compound & space group & case & method & remark & result & measured \\
\hline
monoclinic CsGaO$_{2}$ & C2/m & - & HSE06 & - & lattice constant a 3.210 Å; lattice constant c 19.66 Å; mass density 6.659 g/cm3; ⟨d$_{NN}$⟩ 2.311 Å; average bond length from Ga to its 6 closest atoms 2.099 Å & - \\
monoclinic Na$_{2}$PbGeSe$_{4}$ & Cm & - & r2SCAN & - & lattice constant a 7.600 Å; cell length b 10.34 Å; lattice constant c 6.258 Å & - \\
MgZnSe2 & Pmn21 & Al substituting for Zn, 12.5% Al & r2SCAN & - & lattice constant a 4.136 Å; cell length b 8.264 Å; lattice constant c 5.825 Å; ⟨d⟩ from the doped site to its 4 NNs 2.441 Å; change in average atomic volume 1.698 % & - \\
triclinic Ca$_{3}$Pd$_{2}$Sn$_{3}$ & P$\bar{1}$ & - & r2SCAN & - & lattice constant a 4.653 Å; cell length b 5.279 Å; lattice constant c 8.618 Å & - \\
In5GaPSb5 & Cm & Ge substituting for In (site 1 of 5), 1 in 15 & r2SCAN & - & lattice constant a 14.88 Å; cell length b 4.497 Å; lattice constant c 12.77 Å; ⟨d⟩ from the doped site to its 4 NNs 2.736 Å; change in average atomic volume -0.521 % & - \\
hexagonal Y$_{3}$Rh$_{9}$Sn$_{3}$Si$_{2}$ & P$\bar{6}$2m & point defect Lu$_{\mathrm{Y}}$, site fraction 1/6 & r2SCAN & - & lattice constant a 9.738 Å; lattice constant c 3.485 Å; ⟨d⟩ from the doped site to its 17 NNs 3.159 Å; change in average atomic volume -0.376 % & - \\
tetragonal Zr$_{5}$Ti$_{3}$N$_{8}$ & P4/mmm & point defect Nb$_{\mathrm{Zr}}$ (site 3 of 3), Nb doping level: 5% & r2SCAN & - & lattice constant a 3.167 Å; lattice constant c 17.81 Å; ⟨d⟩ from the doped site to its 6 NNs 2.272 Å; change in average atomic volume -0.407 % & - \\
tetragonal TiW$_{2}$ & I4/mmm & - & r2SCAN & - & lattice constant a 3.164 Å; lattice constant c 9.549 Å & - \\
monoclinic Ni$_{2}$AgSn$_{4}$ & C2/m & - & r2SCAN & doubtful: the k-mesh, or the interpolation on it, may be too coarse & lattice constant a 7.339 Å; cell length b 4.236 Å & - \\
rhombohedral Ti$_{2}$S$_{3}$ & R$\bar{3}$ & point defect Sn$_{\mathrm{Ti}}$ (site 2 of 3), site fraction 1/12 & r2SCAN & - & lattice constant a 6.098 Å; lattice constant c 17.18 Å; ⟨d⟩ from the doped site to its 6 NNs 2.628 Å; change in average atomic volume 4.256 % & - \\
PdNi7Ge4 & Pm & - & r2SCAN & - & lattice constant a 5.158 Å; cell length b 3.815 Å; lattice constant c 7.337 Å & - \\
hexagonal V$_{4}$GeSiN$_{2}$ & P$\bar{6}$m2 & point defect Al$_{\mathrm{Ge}}$, site fraction 1/4 & r2SCAN & - & lattice constant a 2.931 Å; lattice constant c 12.15 Å; ⟨d⟩ from the doped site to its 12 NNs 2.801 Å; change in average atomic volume -0.039 % & - \\
monoclinic Hf$_{2}$Co$_{4}$Ga$_{3}$ & C2/m & - & PBEsol & - & lattice constant a 7.343 Å; cell length b 4.292 Å; lattice constant c 7.866 Å; mass density 10.88 g/cm3; ⟨d$_{NN}$⟩ 2.444 Å; β (conventional cell) 99.18 ° & - \\
hexagonal IrZnGa & P$\bar{6}$2m & - & r2SCAN & - & lattice constant a 7.106 Å; lattice constant c 2.996 Å; mass density 12.45 g/cm3; ⟨d$_{NN}$⟩ 2.583 Å; closest atom–atom distance 2.538 Å & - \\
orthorhombic NiSbO$_{2}$ & C222$_{1}$ & - & r2SCAN & - & lattice constant a 5.171 Å; cell length b 8.566 Å; lattice constant c 4.924 Å & - \\
NaAgIn2Te4 & I-4 & Cd substituting for Na, 1 in 4 & r2SCAN & - & lattice constant a 6.703 Å; lattice constant c 12.91 Å; ⟨d⟩ from the doped site to its 4 NNs 2.891 Å; change in average atomic volume 0.188 % & - \\
sillimanite (Al$_{2}$SiO$_{5}$) & - & - & r2SCAN & - & lattice constant a 7.680 Å; cell length b 5.767 Å; lattice constant c 7.499 Å & a = 7.49 Å (sillimanite, approximate, on the paper's own axes) \\
Co7Al11Ge & P1 & middle pair & r2SCAN & - & lattice constant a 7.411 Å; cell length b 8.239 Å; lattice constant c 8.692 Å; minimum distance between the two germanium atoms 3.325 Å & - \\
monoclinic Ba$_{2}$ZnSi$_{2}$O$_{7}$ & C2/c & - & r2SCAN & - & lattice constant a 8.439 Å; cell length b 10.74 Å; lattice constant c 8.448 Å; β (conventional cell) 111.1 ° & - \\
Bi2Te3-type In$_{2}$Te$_{3}$ & R$\bar{3}$m & point defect Sb$_{\mathrm{In}}$, site fraction 1/14 & r2SCAN+D3(BJ) & - & lattice constant a 4.271 Å & - \\
tetragonal Hf$_{4}$Ir$_{3}$Cu & I4/mmm & point defect Zr$_{\mathrm{Hf}}$, Zr doping level: 12.5% & r2SCAN & - & lattice constant a 4.647 Å; lattice constant c 12.96 Å; ⟨d⟩ from the doped site to its 14 NNs 3.044 Å; change in average atomic volume 0.401 % & - \\
chalcopyrite CdSiAs2 & I-42d & Fe substituting for Cd, 1 in 8 & r2SCAN & - & lattice constant a 5.890 Å; lattice constant c 10.90 Å; ⟨d⟩ from the doped site to its 4 NNs 2.498 Å; change in average atomic volume -1.381 % & - \\
rhombohedral WV$_{3}$SeTe$_{7}$ & R3m & - & r2SCAN+rVV10 & - & lattice constant a 3.564 Å; lattice constant c 82.58 Å & - \\
orthorhombic Rb$_{2}$AgNbS$_{4}$ & Fddd & - & HSE06 & - & lattice constant a 5.976 Å; cell length b 13.89 Å; lattice constant c 23.92 Å; mass density 3.345 g/cm3; ⟨d$_{NN}$⟩ 2.622 Å; closest atom–atom distance 2.283 Å & a = 5.931, b = 13.57, c = 23.54 Å (diffraction, on the paper's own axes) \\